Computed values

Task: estimate the HSE06@PBE result for high-temperature clinoenstatite (MgSiO$_{3}$) (under uniaxial strain of -0.5% in the [100] direction).
Answer: calculated smallest direct gap 6.517 eV
Measurements on unstrained MgSiO3 (enstatite, Pbca) find a band gap of 8.8 eV (300 K, normal-incidence specular reflectance).

Task: estimate the DFT (PBEsol) result for Ba1 Ca1 O6 Ti2 (#44).
Answer: longest distance from O to its first shell of neighbours 1.971 Å

Q: What does MACE-MPA-0+D3(BJ) (machine-learned potential) give for trigonal Te (remark: doubtful: it relaxed to a cell whose proportions differ from the given one's by over 8%)?
A: The lowest optical phonon at the zone centre (negative if imaginary) is 69.35 cm⁻¹.

Task: estimate the HSE06@PBE result for Cs2 Li2 O4 Si1 (#2) (-3.6% biaxial strain parallel to (100), zero out-of-plane strain).
Answer: calculated band gap 5.91 eV

Q: What does rSCAN give for GaAlN2 (C2)?
A: The calculated band gap is 2.73 eV.

Q: What does SevenNet-l3i5 (machine-learned potential) give for Ni1 Pd2 Pt1 Si4 (#6) (+1.5% biaxial strain parallel to (001), zero out-of-plane strain)?
A: The energy relative to the unstrained cell is 6.197 meV/atom and the mean in-plane stress, positive in tension is 4.396 GPa.

Q: What does PET-OMAD-S (machine-learned potential) give for antifluorite K$_{2}$O (under uniaxial strain of -1.6% in the [111] direction)?
A: The volume is 21.1 Å³/atom.
Experiment gives unstrained K2O (Fm-3m) a volume of 22.22 Å³/atom (diffraction).

Task: estimate the DFT (r2SCAN) result for B2 C2 Cd3 Ge3 (#187) (at a pressure of 4.5 GPa).
Answer: density of states within about 0.2 eV of the Fermi level 0.306 states/eV per atom

Task: estimate the rev-vdW-DF2 result for N2 Ni1 Pb2 (#139) (at a pressure of 8 GPa).
Answer: lattice constant a 3.631 Å, lattice constant c 11.67 Å, density 10.82 g/cm³, mean distance to the nearest neighbour 2.029 Å, shortest distance from Ni to its first shell of neighbours 1.784 Å and longest distance from Ni to its first shell of neighbours 1.784 Å

Task: estimate the DFT (PBE) result for La3 Si2 (#127) (remark: doubtful: it includes the strain energy of another functional's geometry).
Answer: energy of formation -0.63 eV/atom

Q: What does DFT (PBE) give for Fe1 Nb1 O6 Pb2 (#123) (+1% biaxial strain parallel to (100), zero out-of-plane strain)?
A: The calculated band gap is 0.00 eV.
When unstrained PbFe0.5Nb0.5O3 (perovskite, Cm) is measured, the band gap is 2.67 eV (ceramic).

Task: estimate the r2SCAN+D3(BJ) result for Al1 In1 P1 Sb1 (#160) (biaxially strained by -2% in the (0001) plane).
Answer: energy relative to the unstrained cell 9.662 meV/atom and mean in-plane stress, positive in tension -2.890 GPa

Q: What does DFT (PBE) give for In1 N3 Sc2 (#164)?
A: The energy of formation is -1.14 eV/atom.

Task: estimate the DFT (PBE) result for N1 Ti1 (biaxially strained by +1% in the (110) plane).
Answer: volume 9.8 Å³/atom
Experimentally, unstrained N1 Ti1 (Fm-3m) has a volume of 9.51 Å³/atom (diffraction).

Task: estimate the rev-vdW-DF2 result for Ge3Si (P3m1) (+2.4% biaxial strain in the (0001) plane) (remark: without LO-TO splitting).
Answer: top optical phonon 357 cm-1

Task: estimate the WC result for a sheet of Ta1 Te2.
Answer: density of states within about 0.2 eV of the Fermi level 0.687 states/eV per atom